DFT results

HfO2 (Pbcn), +0.75% uniaxial strain along [001] | GW (G0W0 from r2SCAN) | calculated band gap 6.7 eV; vs expt.: unstrained HfO2 (phase not stated): band gap = 6.0 eV
AlIr4Ta3 (P4/mmm) | N12-SX | density of states within about 0.2 eV of the Fermi level 0.445 states/eV per atom
α-manganese(II) sulfate, biaxial ε∥ = -3.6%, (001) plane | r2SCAN meta-GGA | longest distance from O to its first shell of neighbours 1.493 Å | strain normal to the (001) plane 3.862 %
AgAu5In4Sb4 (P-1) | PET-MAD-S 1.6 (machine-learned potential) | volume 24 Å³/atom
In3S4 (Fd-3m), biaxial ε∥ = -1%, (001) plane | r2SCAN meta-GGA | volume 24 Å³/atom; vs expt.: unstrained In3S4 (Fd-3m): volume = 22.02 Å³/atom (diffraction)
MgPb2S4Zn (Pmmm), constrained to the Pb2MgZnSe4 lattice | OFR2 | calculated band gap 0.0 eV
CdPb5SeTe5 (P3m1) | vdW-DF2 (remark: doubtful: it includes the strain energy of another functional's geometry) | formation energy -0.4 eV/atom
Hf2MoSe8Zr (C2/m) | r2SCAN+rVV10 (remark: doubtful: the cell isn't fully relaxed) | density of states within about 0.4 eV of the Fermi level 0.288 states/eV per atom | spin polarisation near the Fermi level 73.80 % | largest spin moment on one atom 1.743 μB
Cl10H6Pb4Si4 (P-1), at 3 GPa | HSEsol | calculated smallest direct gap 2.767 eV
PtPd2Al (Fmmm) | r2SCAN meta-GGA | lattice constant a 7.562 Å | lattice constant b 7.721 Å | lattice constant c 8.037 Å | density 12.31 g/cm³ | mean distance to the nearest neighbour 2.561 Å | shortest distance from Pd to its first shell of neighbours 2.514 Å
C12H10Cl2CdN2O4 (P-1) | rVV10 | volume 11 Å³/atom
AlCo4W (F-43m) | vdW-DF-cx (remark: doubtful) | net magnetic moment 0.2 μB/atom
Cl6GaInMn (P312), alternating spin-up and spin-down (10-10) planes | HSE06 hybrid DFT | calculated band gap 3.0 eV
Al2As2In3P3 (R3m), biaxial ε∥ = -2.4%, (0001) plane | HSE06 hybrid DFT | volume 24 Å³/atom
Li4MnTe4 (I-42m) | HSE06 hybrid DFT | density of states within about 0.2 eV of the Fermi level 0.306 states/eV per atom | spin polarisation near the Fermi level 99.80 % | largest spin moment on one atom 4.216 μB
AgO8P3 (C2/m) | AM05 | formation energy -1.7 eV/atom
AlFeLa2O6 (C2/m), biaxial ε∥ = +2%, (001) plane | GGA-PBEsol | volume 12 Å³/atom
Ga2In (I4/mmm), +3% strain along the [100] axis, no transverse cell relaxation | HSEsol | calculated band gap 0.0 eV
MnO4Ti (P21/c), biaxial ε∥ = +2%, (001) plane | HSE06 hybrid DFT | calculated band gap 2.0 eV
AlCuV (P4/nmm) | PET-OMAD-S (machine-learned potential) | bulk modulus 137 GPa
Mn2Ta4VW (P4/mmm) | AM05 | density of states within about 0.2 eV of the Fermi level 0.634 states/eV per atom
AlGaNi2Sn (P21/m) | HSE06 hybrid DFT (remark: doubtful: it includes the strain energy of another functional's geometry) | energy relative to the P2/m order 4.789 meV/atom
Co5Mo2Rh (Amm2) | PET-OMat-S (machine-learned potential) (remark: without LO-TO splitting) | highest zone-center phonon frequency 284 cm-1
CaCdO6SeZn (R3), constrained to the CaZnCdTeO6 lattice | LMBJ (remark: doubtful: a control may not isolate what it is meant to, or may not be quite as described) | calculated band gap 3.5 eV
FeMnSe2 (P-4m2), ε_[001] = +3%, uniaxial | PBEsol+DMFT | calculated band gap 0.0 eV
BaCo2Si (P63/mmc), biaxial ε∥ = -1.2%, (0001) plane | HSE12 | calculated band gap 0.0 eV
HfNiTi (Pnma) | GGA-PBEsol | lowest optical phonon at the zone centre (negative if imaginary) 84.70 cm⁻¹
Al3InP3Sb (Pmm2) | GGA-PBEsol (remark: doubtful) | mean electron effective mass 0.30 m_e
carbon diselenide (P42/mnm), initialized in the P41212 phase | r2SCAN+rVV10 | energy relative to the Pbcn structure 3.39 meV/atom
AuPd4NiSn2 (Amm2) | r2SCAN meta-GGA (remark: doubtful: it includes the strain energy of another functional's geometry) | formation energy -0.3 eV/atom
BiLaO6Sc2 (Pmn21), constrained to the LaBiIn2O6 lattice | GGA-PBEsol (remark: doubtful) | mean electron effective mass 1.11 m_e
BrCl14P3 (I4/m), -3% strain along the [110] axis, no transverse cell relaxation | HSE06 hybrid DFT | calculated smallest direct gap 2.952 eV